Simulation summary

With PBEsol, we obtain for O-form P₂O₅ a cell volume per atom of 12.9 Å3/atom. In experiments on it, the volume is 12.45 Å³/atom (diffraction).

With PET-OMAD-S (machine-learned potential), we obtain for rhombohedral Ga₃B₂P₃Sb₂ in R3m a cell volume per atom of 19.2 Å3/atom.

Calculations on rhombohedral CuScOS in R3m with PBEsol yield a cell volume per atom of 14.4 Å3/atom.

Calculations on monoclinic Ga₃AlO₆ in Cm with PBEsol yield a cell volume per atom of 10.2 Å3/atom.

With PBE, we obtain for rock-salt HfN in Fm-3m (at 6 GPa) a cell volume per atom of 11.6 Å3/atom. When HfN (Fm-3m) at ambient pressure is measured, the volume is 11.53 Å³/atom (diffraction).

Calculations on Rh2O3 in R-3c (+0.75% biaxial strain in the (10-10) plane) with MACE-MPA-0+D3(BJ) (machine-learned potential) yield a cell volume per atom of 10.8 Å3/atom.

With rigid-ion Morse (force field), we obtain for monoclinic SnO₂ in C2 a cell volume per atom of 31.9 Å3/atom. Experimentally, SnO2 (P42/mnm) has a volume of 11.92 Å³/atom (diffraction).

Calculations on hexagonal HfWN₂ in P6̄m2 with MACE-MPA-0 (machine-learned potential) yield a cell volume per atom of 10.8 Å3/atom.

Calculations on Ba2TiTaO6 in P4/mmm (-2.4% biaxial strain in the (100) plane) with MACE-MPA-0 (machine-learned potential) yield a cell volume per atom of 13.4 Å3/atom.

Calculations on orthorhombic Ta₂O₅ in Pbam (+2.4% biaxial strain in the (010) plane) with LDA yield a cell volume per atom of 17.5 Å3/atom. In experiments on unstrained Ta2O5 (Pmmm), the volume is 12.73 Å³/atom (diffraction).

Calculations on argutite (GeO₂) (+2% uniaxial strain along [100]) with LDA yield a cell volume per atom of 9.1 Å3/atom. When unstrained GeO2 (P42/mnm) is measured, the volume is 9.26 Å³/atom (diffraction).

Calculations on ScIn2GaN4 in Cmmm (-1.2% biaxial strain in the (001) plane) with PBE yield a cell volume per atom of 11.9 Å3/atom.

Calculations on orthorhombic GeSc₂SeTe₃ in Imm2 (+1.5% uniaxial strain along [001]) with MACE-MPA-0 (machine-learned potential) yield a cell volume per atom of 29.0 Å3/atom.

Calculations on trigonal SiSe₂ in P3̄m1 with r²SCAN+D3(BJ) yield a cell volume per atom of 21.4 Å3/atom. When SiSe2 (Ibam) is measured, the volume is 28.25 Å³/atom (diffraction).

With MACE-MPA-0 (machine-learned potential), we obtain for BiLuO3 in P3m1 a cell volume per atom of 14.1 Å3/atom.

Calculations on cubic Li₃Zn in Fm3̄m with vdW-DF2 yield a cell volume per atom of 15.9 Å3/atom.

Calculations on monoclinic Mg₂InAl₃O₈ in Cm (-0.8% biaxial strain in the (100) plane) with PBEsol yield a cell volume per atom of 10.4 Å3/atom.

With LDA, we obtain for rhombohedral CoNi₃Si₄ in R3 a cell volume per atom of 10.6 Å3/atom.

With r2SCAN, we obtain for trigonal Al₈N₅P₃ in P3m1 a cell volume per atom of 13.6 Å3/atom.

With SevenNet-l3i5 (machine-learned potential), we obtain for rhombohedral CuSbS₂ in R3m a cell volume per atom of 23.3 Å3/atom. Measurements on CuSbS2 (Pnma) find a volume of 20.70 Å³/atom (diffraction).

Calculations on monoclinic Na₂H₂OS in Pm with PBE+U yield a cell volume per atom of 15.0 Å3/atom.

With PET-MAD-S 1.6 (machine-learned potential), we obtain for tetragonal WMoO₆ in P4/mmm a cell volume per atom of 13.6 Å3/atom.

Calculations on TiVO3 in R3c (+1% biaxial strain in the (10-10) plane) with PET-OMat-S+D3(BJ) (machine-learned potential) yield a cell volume per atom of 10.8 Å3/atom.

With PET-OMat-S (machine-learned potential), we obtain for Ga5AlP6 in P3m1 (+1% biaxial strain in the (0001) plane) a cell volume per atom of 21.2 Å3/atom.